formula, symmetry, case, method, remark, result, observed
TiFe3, "P4/mmm, No. 123", -, PBE, doubtful, ΔH_f -0.20 eV/atom, -
Mo4GaSe4S4, "Cm, No. 8", -, PET-OMat-S (machine-learned potential), without LO-TO splitting, ω_max(Γ) 436 1/cm, -
ScTaC2, "R-3m, No. 166", -, PBEsol, -, volume per atom 11.5 Å3/atom, -
Fe6GaBi, P-6m2, -, PBE, -, maximum site-projected spin moment 2.457 μB, -
RbSn2PCl6, "P4/mmm, No. 123", -, PBEsol, -, length of lattice vector a 5.286 Å; c 10.78 Å; calculated density 3.123 g/cc; average nearest-neighbor distance ⟨d_NN⟩ 2.867 Å, -
TiTa2NbC4, "P2/m, No. 10", +1.5% biaxial strain in the (001) plane, PBE, -, calculated E_g 0.00 eV, -
ordered In0.75Ga0.25Te, "I422, No. 97", -, PBEsol, -, wavenumber of the lowest-lying optical phonon at the Brillouin zone centre (negative if imaginary) -47.37 1/cm, -
MgGePb2N4, "Aem2, No. 39", -, PET-OMat-S (machine-learned potential), -, G_VRH 24.19 GPa; VRH Young's modulus 66.71 GPa; highest Γ-point phonon frequency of the simulation cell 625.8 1/cm; energy relative to the I-4 ordering 12.50 meV atom⁻¹; polycrystalline Poisson's ratio ν (Hill average) 0.379; polycrystalline longitudinal elastic wave velocity v_l 4.074 km s⁻¹, -
half-Heusler ScAuSn, "F-43m, No. 216", +3% uniaxial strain along [001], CHGNet 0.3.0+D3(BJ) (machine-learned potential), -, volume per atom 22.1 Å3/atom, unstrained ScAuSn (F-43m): volume 22.04 Å³/atom (diffraction)
SiO2, P6222, -, LDA, -, total-energy difference E − E_C2221 0.97 meV atom⁻¹, -
CoCu, C2/m, -, LDA, doubtful: it includes the strain energy of another functional's geometry, ΔH_f 0.15 eV/atom, -
CdHfSb2, "R3m, No. 160", at 1 GPa, HSE06@PBE, -, calculated E_g 0.98 eV, -
SnSi5C4Ge2, Cm, +2.25% biaxial strain in the (010) plane, r2SCAN, -, "density of states within about 0.4 eV of the Fermi energy 0.106 states/eV per atom; average in-plane normal stress (+ tensile, − compressive) 6.542 GPa", -
ordered Sn0.75Si0.25Se2, "P-3m1, No. 164", -, PBE+D3(BJ), doubtful: the gap is so narrow that the bands may be inverted, hole effective mass m_h* harmonically averaged over directions 0.665 m0, -
Y3In2N5, "R-3m, No. 166", -, r2SCAN, -, ΔH_f -1.16 eV/atom, -
Zr3HfO8, Pmm2, +3% uniaxial strain along [001], r2SCAN, -, conduction-band effective mass 0.94 m0, -
Mn2Fe2N, "Cmmm, No. 65", -, PBEsol, -, ΔH_f -0.12 eV/atom, -
PbBiSbTe4, "I-4m2, No. 119", at 4 GPa, PBEsol, -, calculated E_g 0.00 eV, -
HgMg2SeTe2, "P3m1, No. 156", +1.2% biaxial strain in the (0001) plane, PET-OMAD-S+D3(BJ) (machine-learned potential), -, "elastic strain energy 1.703 meV atom⁻¹; average in-plane normal stress (+ tensile, − compressive) 0.787 GPa", -
Cu7Zn, "P2/m, No. 10", -, PBEsol, -, volume per atom 11.6 Å3/atom, -
ReO3-type tungsten trioxide, -, -, PBEsol, -, volume per atom 13.7 Å3/atom, WO3 (P21/c): volume 13.22 Å³/atom (diffraction)
ScGaO3, "C2/m, No. 12", -, rSCAN, -, calculated minimum vertical band gap 4.599 eV, -
LuNi2 Laves phase, -, +0.8% uniaxial strain along [001], PET-OMAD-S (machine-learned potential), -, volume per atom 14.2 Å3/atom, unstrained LuNi2 (Fd-3m): volume 14.69 Å³/atom (diffraction)
K2Si4O9, P-1, -, HSE06, -, calculated E_g 6.21 eV, -